Computed values

## Sr2Os3B5 [C2]
DFT (r2SCAN) results
average interband ε₂ between 800 and 2500 nm: 15

## Cs8SI3Cl3 [R-3m]
r2SCAN+rVV10 results
Cs 5p orbital occupancy per atom: 6.0
mean energy of the filled cesium 5p states measured from the valence band edge: -8.41 eV
S 3p orbital occupancy per atom: 5.4
mean energy of the filled sulfur 3p states measured from the valence band edge: -0.05 eV
I 5p orbital occupancy per atom: 5.8
mean energy of the filled iodine 5p states measured from the valence band edge: -1.98 eV

## SrCoP [P4/nmm]
r2SCAN+rVV10 results
volume-normalized absorption cross section of a small nanosphere in water (400–700 nm): 30 μm²/μm³
volume-normalized absorption cross section of a small nanosphere in water (700–1350 nm): 9.7 μm²/μm³

## ordered Ta₀.₅Nb₀.₅RhSn [Pm]
DFT (r2SCAN) results
Ta 5d orbital occupancy per atom: 3.8
mean energy of the filled tantalum 5d states measured from the valence band edge: -1.85 eV
Nb 4d orbital occupancy per atom: 4.1
mean energy of the filled niobium 4d states measured from the valence band edge: -1.76 eV
Rh 4d orbital occupancy per atom: 8.3
mean energy of the filled rhodium 4d states measured from the valence band edge: -2.81 eV

## Pt3Ag2 [R-3m]
DFT (r2SCAN) results
bulk modulus K: 196 GPa

## ordered W₀.₅Mo₀.₅SeS [P6̄m2]
hybrid DFT (HSE06) results
calculated band gap E_g: 0.9 eV
lab value: W0.5Mo0.5SeS (alloy, P63/mmc): optical gap 1.74 eV (nanostructure, UV-Vis absorbance)

## Mn₃O₄F₂ [P1]
r2SCAN+U results
valence band effective density of states N_v at 300 K: 2.7e+20 cm^-3
VB1–VB2 splitting in the spin channel of the VBM: 0.24 eV
absolute energy difference between the majority- and minority-spin VBMs: 0.51 eV

## O3-type NaCrS2 [R-3m]
DFT (r2SCAN) results
Cr 3d orbital occupancy per atom: 4.7
mean energy of the filled chromium 3d states measured from the valence band edge: -1.89 eV
S 3p orbital occupancy per atom: 4.9
mean energy of the filled sulfur 3p states measured from the valence band edge: -2.55 eV

## NiPdIn₂ [P4/mmm]
DFT (r2SCAN) results
formation energy from the elements: -0.3 eV per atom

## ScCo4Al3 [P4/mmm]
DFT (r2SCAN) results
Co quadrupolar coupling constant C_Q (absolute value): 12.7 MHz
highest zero-field quadrupole resonance frequency of the Co nuclei: 2.69 MHz

## Cs₃Ce₂YS₆ [C2/m]
r2SCAN+rVV10 results
m*_DOS (electrons): 0.87 mₑ
N_c at 300 K: 2e+19 cm^-3
gap to the next-higher conduction band in the same spin channel: 0.25 eV
separation between E_c↑ and E_c↓: 0.09 eV
m_h* (DOS): 14 mₑ
valence band effective density of states N_v at 300 K: 1.3e+21 cm^-3

## La₂Ag₂In₃ [Cmcm]
DFT (r2SCAN) results
ε_2 at 3 eV excluding the intraband (Drude) term: 7.7
ε_2 at 5 eV excluding the intraband (Drude) term: 7.5

## C₁₆H₁₀AgClN₄O₆ [P1̄]
r2SCAN+rVV10 results
conduction-band effective mass at 9° from [11̄0]: 7.8 mₑ
conduction-band effective mass at 12° from [111̄]: 19 mₑ
conduction-band effective mass at 7° from [111]: 46 mₑ

## GdCoGa₅ [P4/mmm]
DFT (r2SCAN) results
average net Bader charge per Gd atom: 1.31 e
average net Bader charge per Co atom: -0.56 e
average net Bader charge per Ga atom: -0.15 e

## Sr₂SiS₄ [Pnma]
r2SCAN with spin–orbit coupling results
r2SCAN+SOC band gap: 3.49 eV
lab value: Sr2SiS4 (P21/m): optical gap 4.35 eV (roughly, the onset of absorption, at an unstated temperature, by diffuse reflectance, on a powder)

## NbTeSe [P3m1]
r2SCAN+rVV10 results
Se 4p orbital occupancy per atom: 4.3
Se 4p-band center vs. E_F (occupied states): -3.60 eV

## TiV₅(PO₄)₆ [P1]
r2SCAN+U results
bulk modulus K: 151 GPa

## C₁₈H₃₀N₄S₂ [P1̄]
hybrid DFT (HSE06) results
calculated band gap E_g: 4.8 eV

## Ni₃CuGa₂ [P3̄m1]
DFT (r2SCAN) results
average atomic basin volume of nickel from Bader analysis: 11.7 Å3
average atomic basin volume of copper from Bader analysis: 11.0 Å3
average atomic basin volume of gallium from Bader analysis: 11.6 Å3

## KLi₂PS₄ [I4̄2m]
DFT (r2SCAN) results
average atomic basin volume of potassium from Bader analysis: 19.6 Å3
average atomic basin volume of lithium from Bader analysis: 4.1 Å3
average atomic basin volume of phosphorus from Bader analysis: 10.2 Å3
average atomic basin volume of sulfur from Bader analysis: 33.4 Å3

## C₁₀H₁₀Cl₆N₂Os [Ibam]
r2SCAN+rVV10 results
average net Bader charge per N atom: -1.36 e
average net Bader charge per H atom: 0.23 e
average net Bader charge per Os atom: 1.53 e
average net Bader charge per C atom: 0.20 e
average net Bader charge per Cl atom: -0.53 e

## NaOCN [R3m]
DFT (r2SCAN) results
V_zz at the Na nucleus: 0.37 ×10²¹ V/m²
asymmetry parameter of the electric field gradient at Na: 0.00
Na quadrupolar coupling constant C_Q (absolute value): 0.932 MHz
highest zero-field quadrupole resonance frequency of the Na nuclei: 0.466 MHz
V_zz at the C nucleus: -3.03 ×10²¹ V/m²
asymmetry parameter of the electric field gradient at C: 0.00

## Li₂CuBr₄ [C2/m]
r2SCAN+U results
Cu 3d orbital occupancy per atom: 9.5
mean energy of the filled copper 3d states measured from the valence band edge: -3.27 eV
Br 4p orbital occupancy per atom: 5.6
mean energy of the filled bromine 4p states measured from the valence band edge: -1.85 eV

## LiMn2(PO4)2·2H2O [P1]
r2SCAN+U shifted to the HSE06 gap results
long-wavelength refractive index: 1.69
optical permittivity ε_opt: 2.87
RI at 589 nm: 1.74
Δn(λ → ∞): 0.156
Δn at 589 nm: 0.192
photon energy hν at the 1 per micron onset of direct absorption: 2.33 eV